First-principles data

HSE06@PBE predicts that the (010) surface of Ga3P2As in Imm2 (17.8 Å film) has a calculated band gap of 1.65 eV.
LDA predicts that the (11-20) surface of PbSbAsO6 in P312 (10.3 Å film) has a calculated band gap of 2.34 eV.
HSE06@PBE gives a (010) slab of ordered In0.25Ga0.25Al0.5P in Cm (film thickness 9.9 Å) a calculated band gap of 1.80 eV.
PBE0 gives AcOCl in P4/nmm a calculated band gap of 6.54 eV.
PBE+D3(BJ) gives a sheet of SnSSe in P2/m (5 layers) a calculated band gap of 0.75 eV. In the lab, SnSSe (alloy, P-3m1) shows a band gap of 1.59 eV (nanostructure, diffuse reflectance).
HSE06@PBE predicts that a (110) slab of orthorhombic tridymite (silicon(IV) oxide) in C222_1 (film thickness 13.1 Å) has a calculated band gap of 3.95 eV. Measurements on bulk SiO2 (quartz, P3121) find a band gap of 9.0 eV (approximate).
HSE06@PBE predicts that an ultrathin sheet of ordered MoTe1.5S0.5 in Cm (layer count 1) has a calculated band gap of 1.69 eV.
HSE03 predicts that cubic boron monoarsenide has a calculated band gap of 1.71 eV. Measurements on it find a band gap of 1.82 eV (zincblende).
HSE06 gives 3R-moly disulfide a calculated band gap of 1.33 eV.
HSE06 predicts that a (010) slab of monoclinic zirconium(IV) oxide (film thickness 10.4 Å) (remark: doubtful: the cell's symmetry or starting geometry may have kept it from a lower structure) has a calculated band gap of 3.08 eV. Experimentally, bulk ZrO2 (P21/c) has a band gap of 5.5 eV.
r2SCAN gives a (0001) slab of A-type scandium sesquioxide (film thickness 11.1 Å) a calculated band gap of 4.36 eV. As measured, bulk Sc2O3 (Ia-3) has a band gap of 6.0 eV (approximate).
PBE gives HfSnGe2Si2N8 in Pm a calculated band gap of 1.68 eV.